Calculations on RuCoNi2 (F-43m, No. 216) with GGA-PBE yield a V/N of 12.0 A^3/atom.
With vdW-DF-C09, we obtain for alpha-Mg3Bi2 (P-3m1) a V/N of 28.2 A^3/atom.
Calculations on TaNbN2 (Ama2, No. 40) (+0.8% (100) biaxial strain) with GGA-PBE yield a V/N of 11.1 A^3/atom.
Calculations on SnPbSeTe (P4/mmm, No. 123) with r²SCAN yield a V/N of 31.3 A^3/atom.
With GGA-PBEsol, we obtain for V2WTa (Fm-3m, No. 225) a V/N of 14.7 A^3/atom.
With PBE+D3(BJ), we obtain for PbBi6Te10 (R-3m, No. 166) (-2.25% (0001) biaxial strain) a V/N of 32.8 A^3/atom. When unstrained PbBi6Te10 (R-3m) is measured, the volume is 33.75 Å³/atom (diffraction).
With GGA-PBEsol, we obtain for Ti2Mo4Co7 (R3m, No. 160) a V/N of 12.3 A^3/atom.
Calculations on KBiHf2O6 (Amm2) with PET-OMAD-S (machine-learned potential) yield a V/N of 14.0 A^3/atom.
With GGA-PBEsol, we obtain for CaCd2 (Imma) a V/N of 25.3 A^3/atom.
Calculations on AuCuGa2O4 (P-6m2, No. 187) with r²SCAN yield a V/N of 11.5 A^3/atom.
With PET-OMat-S (machine-learned potential), we obtain for MgCdCu2O4 (Pm, No. 6) (ordered, space group Pm, 62% unlike pairs) a V/N of 12.8 A^3/atom.
Calculations on L12 TaCo3 (Pm-3m, No. 221) with PET-OMat-S (machine-learned potential) yield a V/N of 12.0 A^3/atom. Experimentally, it has a volume of 12.36 Å³/atom (diffraction).
With GGA-PBEsol, we obtain for Mo3Fe3Al2 (R-3m, No. 166) a V/N of 13.0 A^3/atom.
Calculations on Ni3Fe (Pmmn, No. 59) (+1% (001) biaxial strain) with EAM (force field) yield a V/N of 10.7 A^3/atom. Measurements on unstrained Ni3Fe (Pm-3m) find a volume of 11.14 Å³/atom (diffraction).
Calculations on NaInTe2 (I4/mcm) (at 1 GPa) with r²SCAN yield a V/N of 30.5 A^3/atom. In the lab, NaInTe2 (I4/mcm) at ambient pressure shows a volume of 31.53 Å³/atom (diffraction).
Calculations on PbCaSn2O6 (P4/mmm) (at 8 GPa) with PET-MAD-S 1.6 (machine-learned potential) yield a V/N of 12.7 A^3/atom.
Calculations on Ti3Ta2NbC6 (P3m1) (+2.4% biaxial strain in the (0001) plane) with GGA-PBEsol yield a V/N of 10.8 A^3/atom.
Calculations on SrBiO3 (P2_1/c, No. 14) with r²SCAN yield a V/N of 15.6 A^3/atom. Experimentally, SrBiO3 (P21/c) has a volume of 15.38 Å³/atom (diffraction).
Calculations on HfZrW2P4 (Pmm2) (-0.75% biaxial strain in the (010) plane) with CHGNet 0.3.0 (machine-learned potential) yield a V/N of 16.2 A^3/atom.
Calculations on Al2SeS (R3m, No. 160) with PET-MAD-S 1.6+D3(BJ) (machine-learned potential) yield a V/N of 23.3 A^3/atom.
Calculations on rutile (titanium dioxide) (at 3 GPa) with GFN1-xTB (tight binding) yield a V/N of 9.1 A^3/atom. When TiO2 (P42/mnm) at ambient pressure is measured, the volume is 10.39 Å³/atom (diffraction).
With GGA-PBEsol, we obtain for SnTeO4 (Cmmm, No. 65) (at 10 GPa) a V/N of 12.7 A^3/atom.
With SevenNet-0 (machine-learned potential), we obtain for Bi4AsO4I (C2/m, No. 12) a V/N of 20.6 A^3/atom.
With GGA-PBE, we obtain for Lu2V17C3 (R-3m, No. 166) a V/N of 14.1 A^3/atom.